Simulation summary

[GGA-PBEsol] Co2NiCu (Pmm2), -3.6% biaxial strain in the (001) plane: longest center-to-vertex distance in the Ni coordination polyhedron = 2.508 angstrom, ε⊥ (normal to the (001) plane) = 3.587 %
[AM05] B2NP, isolated sheet, +3% in-plane biaxial strain: ionization potential (IP) = 5.26 eV
[DFT-LDA] β-germanium telluride: formation enthalpy = -0.09 eV atom⁻¹ [measured: GeTe (R3m): formation enthalpy = -33.4 kJ/mol (298 K)]
[WC] tetragonal niobium phosphide (NbP) (I4_1md): G_VRH = 114.4 GPa, VRH-averaged elastic modulus E = 288.6 GPa, C11 = 345.4 GPa, C12 = 164.7 GPa, C13 = 133.7 GPa, C33 = 278.7 GPa [measured: C11 = 350 GPa (tetragonal non-centrosymmetric, single crystal, 77 K, ultrasound pulse-echo), C33 = 270 GPa (tetragonal non-centrosymmetric, single crystal, 77 K, ultrasound pulse-echo)]
[GGA-PBE] monoclinic BCo6P (C2): net magnetization = 0.79 μ_B/atom
[DFT-LDA] Mg3Zn5S8 (Pm), -1% biaxial strain in the (100) plane: calculated E_gap = 2.35 eV
[MACE-MPA-0 (machine-learned potential)] rhombohedral magnesium copper oxide Mg3Cu4O7 (R3m) (remark: without LO-TO splitting): highest Γ-point phonon frequency = 553 1/cm
[MACE-MPA-0 (machine-learned potential)] cubic strontium tantalum tin oxide Sr2TaSnO6 (Fm-3m): volume = 13.7 Å³/atom
[GGA-PBE] monoclinic Ge2HfO8Sn (P2/m): calculated min. direct gap = 0.962 eV
[LAK] w-boron nitride, ε_biax = +2% in the (10-10) plane: calculated E_gap = 6.24 eV [measured: unstrained BN (hexagonal, P63/mmc): band gap = 5.96 eV (indirect)]
[SevenNet-l3i5 (machine-learned potential)] cubic ordered Cd0.5Mg0.5Al2O4 (F-43m): G_VRH = 74.97 GPa, VRH-averaged elastic modulus E = 197.9 GPa, C11 = 240.7 GPa, C12 = 154.5 GPa, C44 = 108.6 GPa
[GGA-PBE] calcium iodide (CaI2), isolated sheet: average in-plane Young's modulus of the sheet = 18.32 N/m
[GGA-PBEsol] TiV2NbO8 (Pm), +2% biaxial strain in the (010) plane, other dimensions held: calculated E_gap = 0.00 eV
[GGA-PBEsol] rhombohedral GeO6Sb2 (R3): directionally averaged hole effective mass (harmonic mean) = 2.713 m0, G_VRH = 33.92 GPa, VRH-averaged elastic modulus E = 87.58 GPa, C11 = 107.8 GPa, C12 = 68.20 GPa
[GGA-PBEsol] cubic ordered GaSb0.25As0.75 (P-43m) (remark: doubtful): D_calc = 5.380 g cm⁻³
[rev-vdW-DF2] trigonal CdGeSb2Te5 (P3m1), ε_biax = -1.5% in the (0001) plane: ε⊥ (normal to the (0001) plane) = 1.599 %
[SevenNet-0 (machine-learned potential)] rhombohedral Ge4Se4Sn3Te3 (R3m): formation enthalpy = -0.27 eV atom⁻¹
[r²SCAN] orthorhombic ordered Hf0.5Ti0.5SiO4 (Pmmm), ε_biax = -1.5% in the (010) plane: calculated min. direct gap = 1.920 eV
[PBE+U] NaBe3CoF9 (Cc): volume = 12.5 Å³/atom
[GGA-PBEsol] HfMo2Se5Te, sheet: WF = 4.97 eV
[GGA-PBEsol] monoclinic ordered Si0.5Ge2.5P4 (Pm): average of the 3 shortest interatomic distances from the P site = 2.334 angstrom
[r2SCAN+rVV10] Fe (Fm-3m), no spin: electronic DOS in a window of about ±0.4 eV centered on the Fermi energy = 1.596 states/eV per atom, energy relative to the ferromagnetically initialized state = 625.4 meV per Fe atom
[r2SCAN+D3(BJ)] trigonal molybdenum tin silicide MoSnSi (P3_212), ε_biax = -1% in the (0001) plane: volume = 16.0 Å³/atom
[SevenNet-0 (machine-learned potential)] beta-Mn2V2O7 (C2/m), +3% uniaxial strain along [100]: energy difference ΔE with respect to the unstrained lattice = 1.337 meV per atom, tension-positive uniaxial stress = 1.107 GPa
[GGA-PBE] HfSe2SnTe2, isolated sheet (remark: doubtful): WF = 5.26 eV
[GGA-PBE] cubic C3GeTi4 (P-43m): volume = 15.4 Å³/atom
[RPBE] Pt3SeS5, sheet, +0.75% biaxial strain in its plane (remark: doubtful): electron affinity = 4.32 eV
[GGA-PBEsol] moissanite-6H (silicon carbide), initial structure: P63mc, variant 2: static dielectric constant = 10.6 [measured: static permittivity = 10 (6H, 300 K)]
[GGA-PBEsol] monoclinic BiIn5Sb4 (Cm): lattice parameter a = 8.030 angstrom, lattice parameter b = 4.652 angstrom, lattice parameter c = 19.11 angstrom, D_calc = 5.967 g cm⁻³, avg. NN distance rNN = 2.830 angstrom, conventional unit cell angle β = 98.02 deg
[PET-OMat-S (machine-learned potential)] monoclinic mercury zinc telluride Hg2ZnTe3 (C2): G_VRH = 10.45 GPa, VRH-averaged elastic modulus E = 25.74 GPa
[GGA-PBE] rhombohedral ordered LuGa0.5Al0.5O3 (R3): calculated min. direct gap = 3.826 eV
[MACE-MPA-0 (machine-learned potential)] orthorhombic platinum cobalt silicide PtCoSi2 (Pmn2_1): formation enthalpy = -0.61 eV atom⁻¹